NbSeTe (space group P-6m2)
functional: vdW-DF2
elastic constant C33: 33.39 GPa
elastic constant C44: 5.88 GPa

HfSn3S4Se4, sheet
functional: GGA-PBE
remark: doubtful
electron affinity: 5.7 eV

tetragonal CoTa2 (space group I4/mcm, No. 140)
functional: GGA-PBE
density of states within about 0.2 eV of the Fermi level: 0.834 states/eV per atom

tetragonal TiW2GeSi5 (space group I4mm, No. 107), +3% (001) biaxial strain, out-of-plane dimension fixed
functional: PET-MAD-S 1.6 (machine-learned potential)
energy relative to the unstrained cell: 29.87 meV/atom
mean in-plane stress, positive in tension: 10.79 GPa

tetragonal Ta3Si (space group P42/n, No. 86), -0.8% strain applied along the [001] axis
functional: PET-OMAD-S (machine-learned potential)
volume: 16 Å³/atom

monoclinic PdCo6 (space group C2/m, No. 12), (001) in-plane biaxial strain of -1.2%
functional: GGA-PBEsol
calculated band gap: 0.0 eV

trigonal Fe2PI (space group P3m1, No. 156), with the lattice vectors of Mn2PI
functional: DFT-LDA
density of states within about 0.2 eV of the Fermi level: 1.232 states/eV per atom
mean Fermi velocity: 1.239 10⁵ m/s
spin polarisation near the Fermi level: -30.84 %
largest spin moment on one atom: 2.793 μB

Fe2CoPd (space group P4/mmm)
functional: GGA-PBE
magnetic moment: 1.9 μB/atom

rhombohedral Al2YLaO6 (space group R32, No. 155), +1% strain applied along the [0001] axis
functional: r²SCAN
lattice constant a: 5.307 Å
lattice constant c: 13.03 Å
density: 5.921 g/cm³
mean distance to the nearest neighbour: 1.990 Å
shortest distance from Al to its first shell of neighbours: 1.892 Å
longest distance from Al to its first shell of neighbours: 1.914 Å

WSSe (space group P-3m1)
functional: GW (G₀W₀@PBE)
remark: doubtful
calculated band gap: 1.1 eV
measured: WSSe (P3m1): optical gap = 1.9 eV (film, 1 layer, 0 K, photoluminescence)

beta-tridymite SiO2 (space group P63/mmc), -0.8% uniaxial strain along [0001]
functional: RPBE
volume: 18 Å³/atom
measured: unstrained SiO2 (P63/mmc): volume = 15.23 Å³/atom (diffraction)

cubic CdLi6Cl8 (space group Fm-3m, No. 225)
functional: GGA-PBEsol
density: 2.668 g/cm³
mean distance to the nearest neighbour: 2.574 Å
lattice constant a: 10.29 Å
mean distance from the Cd site to its 6 nearest neighbours: 2.588 Å

ScBi2RuO6 (space group R3)
functional: GGA-PBE
magnetic moment: 0.1 μB/atom

ordered GaTe0.5Se0.5, isolated sheet, -1% uniaxial strain along the shortest lattice vector
functional: GGA-PBE
remark: doubtful
ionization potential: 5.5 eV

CoCu2Sn (space group P4mm)
functional: PET-OMat-S (machine-learned potential)
lowest optical phonon at the zone centre (negative if imaginary): 99.60 cm⁻¹

trigonal ordered GaSe0.625S0.375 (space group P3m1, No. 156)
functional: r2SCAN+D3(BJ)-ATM
hole mass (harmonic mean over directions): 0.343 m_e